First-principles data

crystal & space group & case & theory & remark & result & expt. \\
\hline
orthorhombic Hf3Ge3N8 & Imm2, No. 44 & neutral Ge on the Hf site (4-fold site), 28 atoms per supercell & mBJ & - & calculated max. energy gap near E_F 1.413 eV; calculated HOMO-LUMO gap 1.413 eV & - \\
thortveitite-type In2Ge2O7 & C2/m, No. 12 & N atom occupying an O lattice site (site 3 of 3), 1 in every 21 substituted & mBJ & - & calculated max. energy gap near E_F 3.963 eV; calculated HOMO-LUMO gap 3.963 eV & undoped In2Ge2O7 (C2/m): band gap = 4.43 eV \\
trigonal HfSnS2Se2 & P3m1, No. 156 & - & HSE06@PBE & - & calculated max. energy gap near E_F 1.385 eV; calculated HOMO-LUMO gap 1.385 eV & - \\
YSc4InN6 & C2 & - & HSE03 & - & calculated max. energy gap near E_F 1.605 eV; calculated HOMO-LUMO gap 1.605 eV & - \\
orthorhombic BN & Cmc21, No. 36 & at a (10-10) biaxial strain of -3% & SCAN & - & calculated max. energy gap near E_F 5.548 eV; calculated HOMO-LUMO gap 5.548 eV & unstrained BN (hexagonal, P63/mmc): band gap = 5.9 eV \\
WTe2 & - & Bi substituting for W in a sheet, under -0.75% of biaxial strain in its plane, 8.33% Bi & revPBE & - & calculated max. energy gap near E_F 0.329 eV; calculated HOMO-LUMO gap 0.000 eV & - \\
layered LiNbO2 & - & neutral O self-interstitial, 32 atoms per supercell & DFT (PBEsol) & - & calculated max. energy gap near E_F 1.083 eV; calculated HOMO-LUMO gap 1.083 eV & - \\
trigonal Cd2SSe & P3m1, No. 156 & Au atom occupying a Cd lattice site (next to 3 S and 1 Se), 1 in every 18 substituted & PBE0 & - & calculated max. energy gap near E_F 1.044 eV; calculated HOMO-LUMO gap 1.037 eV; net spin magnetic moment per cell 1 Bohr magnetons; largest on-site spin moment 0.223 Bohr magnetons & - \\
orthorhombic ZrO2 & Pnma, No. 62 & neutral O vacancy (2-fold site), 24 atoms per supercell & PBE0@PBE & - & calculated max. energy gap near E_F 3.981 eV; calculated HOMO-LUMO gap 2.960 eV & ZrO2 (phase not stated): band gap = 5.8 eV (gate oxide) \\
rhombohedral LiVO3 & R-3, No. 148 & - & DFT (PBEsol) & - & calculated max. energy gap near E_F 2.594 eV; calculated HOMO-LUMO gap 2.594 eV & LiVO3 (C2/c): band gap = 3.1 eV (powder, 295 K, diffuse reflectance) \\
Ge2PBr & - & Te atom occupying a Br lattice site in a sheet, Te doping level: 12.5% & DFT (PBE) & - & calculated max. energy gap near E_F 0.858 eV; calculated HOMO-LUMO gap 0.000 eV & - \\
thortveitite-type Y2Si2O7 & - & neutral O vacancy (site 2 of 3), 33 atoms per supercell & PBEsol0 & - & calculated max. energy gap near E_F 5.996 eV; calculated HOMO-LUMO gap 5.996 eV & - \\
hexagonal TiSiC2 & P63mc, No. 186 & P atom occupying a C lattice site (next to 1 Si and 3 Ti), 1 in every 16 substituted & PBE0 & - & calculated max. energy gap near E_F 1.058 eV; calculated HOMO-LUMO gap 0.000 eV & - \\
trigonal Ga2SeS & P3m1, No. 156 & neutral Se on the S site (site 2 of 4), 48 atoms per supercell & HSE06@PBE & - & calculated max. energy gap near E_F 1.777 eV; calculated HOMO-LUMO gap 1.777 eV & - \\
monoclinic La5YO9 & Cm, No. 8 & - & HSEsol & - & calculated max. energy gap near E_F 5.295 eV; calculated HOMO-LUMO gap 5.295 eV & - \\
monoclinic BaS2 & C2/c, No. 15 & - & PBE+D4 & - & calculated max. energy gap near E_F 1.574 eV; calculated HOMO-LUMO gap 1.574 eV & BaS2 (C2/c): band gap = 2.72 eV (nanostructure, diffuse reflectance) \\
orthorhombic ZrSnO4 & Cmmm, No. 65 & - & DFT (PBEsol) & - & calculated max. energy gap near E_F 1.790 eV; calculated HOMO-LUMO gap 1.790 eV & - \\
orthorhombic SiGeO4 & Cmmm, No. 65 & - & DFT (PBE) & - & calculated max. energy gap near E_F 2.599 eV; calculated HOMO-LUMO gap 2.599 eV & - \\
tetragonal Ba2HfZrO6 & P4/mmm, No. 123 & - & r2SCAN meta-GGA & - & calculated max. energy gap near E_F 3.900 eV; calculated HOMO-LUMO gap 3.900 eV & - \\
tetragonal HfZrSi2O8 & I-4m2, No. 119 & neutral Zr vacancy, 48 atoms per supercell & r2SCAN meta-GGA & - & calculated max. energy gap near E_F 4.878 eV; calculated HOMO-LUMO gap 0.000 eV & - \\
tetragonal Cs2AgInBr6 & I4/mmm, No. 139 & neutral interstitial H atom, 30 atoms per supercell & DFT (PBE) & - & calculated max. energy gap near E_F 0.530 eV; calculated HOMO-LUMO gap 0.000 eV & undoped Cs2AgInBr6 (Fm-3m): optical gap = 2.36 eV (powder, diffuse reflectance) \\
Ga4TeSe2S & P3m1 & Br substituting for Te, 1 in 4 & PBE+D3(BJ) & doubtful & calculated max. energy gap near E_F 0.545 eV & - \\
cubic Ge3N4 & I-43d, No. 220 & - & PBE+D3(BJ) & - & calculated max. energy gap near E_F 1.677 eV; calculated HOMO-LUMO gap 1.677 eV & - \\
wurtzite ZnS & P63mc, No. 186 & at a (0001) biaxial strain of -0.5% & HSE06 hybrid DFT & - & calculated max. energy gap near E_F 3.162 eV; calculated HOMO-LUMO gap 3.162 eV & unstrained ZnS (2H, P63mc): band gap = 3.91 eV (2 K, gap at Gamma) \\
rhombohedral KNbO3 & R3m, No. 160 & - & DFT (PBE) & - & calculated max. energy gap near E_F 2.158 eV; calculated HOMO-LUMO gap 2.158 eV & - \\
W3MoS8 & Pmm2 & - & PBE+D3(BJ) & - & calculated max. energy gap near E_F 0.816 eV; calculated HOMO-LUMO gap 0.816 eV & Mo0.25W0.75S2 (alloy, P63/mmc): band gap = 2.27 eV (1 layer, 300 K, scanning tunnelling spectroscopy) \\
InGa2As3 & Cm & - & SCAN & - & calculated max. energy gap near E_F 0.470 eV; calculated HOMO-LUMO gap 0.470 eV & - \\
Ga5AlP6 & P3m1 & - & r2SCAN meta-GGA & - & calculated max. energy gap near E_F 1.768 eV; calculated HOMO-LUMO gap 1.768 eV & - \\
rhombohedral LaN3O6 & R3m, No. 160 & - & HSEsol & - & calculated max. energy gap near E_F 4.077 eV; calculated HOMO-LUMO gap 4.077 eV & - \\
LiNbF6 & R-3 & Mo substituting for Nb, 1 in 4 & HSE06@PBE & - & calculated max. energy gap near E_F 4.446 eV; calculated HOMO-LUMO gap 2.150 eV; net spin magnetic moment per cell 1 Bohr magnetons; largest on-site spin moment 0.812 Bohr magnetons & - \\
orthorhombic WMoS4 & Pmmn, No. 59 & Al atom occupying a Mo lattice site, Al doping level: 12.5% & B3LYP & doubtful & calculated max. energy gap near E_F 0.816 eV; calculated HOMO-LUMO gap 0.816 eV & undoped WMoS4 (alloy, P63/mmc): band gap = 1.4 eV (photoluminescence at ambient conditions) \\
trigonal SnPtS4 & P-3m1, No. 164 & at a (0001) biaxial strain of +2% & DFT (PBE) & - & calculated max. energy gap near E_F 0.318 eV; calculated HOMO-LUMO gap 0.318 eV & - \\